Q: What does GW (G0W0@PBE) give for In₄TeSeS₂ [P3m1, trigonal]?
A: The calculated minimum direct band gap is 0.807 eV.

Task: estimate the LDA result for Si₃N₂P₂ [P2₁/m, monoclinic].
Answer: formation energy -0.55 eV/atom

Task: estimate the PBE result for ordered In₀.₂₅Al₀.₇₅P [Amm2, orthorhombic].
Answer: D_calc 2.999 g cm⁻³, mean NN distance 2.402 Å, unit cell dimension a 3.970 Å, lattice parameter b 7.943 Å, c-axis lattice parameter 11.22 Å and P-site bond length averaged over the 4 nearest neighbours 2.433 Å

Q: What does CHGNet 0.3.0 (machine-learned potential) give for rutile vanadium(IV) oxide (+2.25% (110) biaxial strain) (remark: doubtful: it relaxed to a cell whose proportions differ from the given one's by over 8%)?
A: The average volume per atom is 10.6 Å³ per atom.
Experimentally, unstrained VO2 (P42/mnm) has a volume of 9.77 Å³/atom (diffraction).

Task: estimate the PBEsol result for Cd₃In [Pm3̄m, cubic].
Answer: D_calc 8.532 g cm⁻³, mean NN distance 3.145 Å, unit cell dimension a 4.448 Å and Cd-site bond length averaged over the 12 nearest neighbours 3.145 Å

Task: estimate the PBE result for Pr₂Ni₁₂P₇ [P6̄, hexagonal].
Answer: unit cell dimension a 9.095 Å and c-axis lattice parameter 3.757 Å

Task: estimate the PBE+D3(BJ) result for Bi₄Sb₂Te₉ [C2/m, monoclinic] (+4.5% (001) biaxial strain).
Answer: strain energy per atom 24.55 meV per atom and average in-plane stress (σ_xx + σ_yy)/2 (tensile > 0) 2.538 GPa

Q: What does PBEsol give for MnP-type PdGe [Pnma]?
A: The average volume per atom is 15.8 Å³ per atom.
In experiments on it, the volume is 15.75 Å³/atom (diffraction).

Task: estimate the PBE+D3(BJ) result for InSbNP [P3m1, trigonal] (+1% (0001) biaxial strain).
Answer: relative change in the (0001) interplanar spacing -0.598 %

Q: What does MS2 give for Pb₂TiSnO₆ [Amm2, orthorhombic]?
A: The electron effective mass is 0.38 mₑ.

Task: estimate the HSE06@PBE result for LiTl₂Bi₃Se₆ [C2/m, monoclinic] ((010) biaxial strain, ε_∥ = +1.5%, ε_⊥ = 0).
Answer: calculated minimum direct band gap 1.138 eV

Task: estimate the r²SCAN result for MnFePt₂Ni₄ [Pmmm, orthorhombic].
Answer: average volume per atom 12.4 Å³ per atom

Q: What does PBEsol give for Ti3CrMo2N6 [P-6] (-0.75% biaxial strain in the (0001) plane)?
A: The relative change in the (0001) interplanar spacing is 0.373 %.

Task: estimate the PBE result for ScVC₂ [R3̄m, rhombohedral] (-2.4% (101̄0) biaxial strain).
Answer: average DOS within approximately ±0.2 eV of the Fermi level 0.212 states/eV per atom, ⟨v_F⟩ 4.232 10⁵ m/s, strain energy per atom 19.30 meV per atom and average in-plane stress (σ_xx + σ_yy)/2 (tensile > 0) -12.48 GPa

Task: estimate the PBEsol result for barium nickel tetrafluoride [Cmc2₁, orthorhombic] (uniaxial strain ε = -0.75% along [100]).
Answer: maximum spin magnetic moment on a single atom 1.683 μ_B, strain energy per atom 0.275 meV per atom and σ (uniaxial, tension positive) -0.759 GPa
In experiments on unstrained BaNiF4 (Cmc21), the ordered moment is 1.96 μB (for Ni, 4.2 K, powder neutron diffraction).

Task: estimate the r²SCAN result for Hf₅InN₆ [C2/m, monoclinic].
Answer: D_calc 12.91 g cm⁻³, mean NN distance 2.255 Å, unit cell dimension a 5.558 Å, lattice parameter b 9.656 Å, c-axis lattice parameter 5.554 Å and conventional-cell β 109.7 °